First-principles data

* Pt3TiY3Zr (space group P-31m): r2SCAN atomic volume 21.4 A^3/atom
* O7Sn2Ta2 (space group C2/c): r2SCAN+rVV10 atomic volume 13.7 A^3/atom [expt.: O7Sn2Ta2 (Fd-3m): volume 13.08 Å³/atom (diffraction)]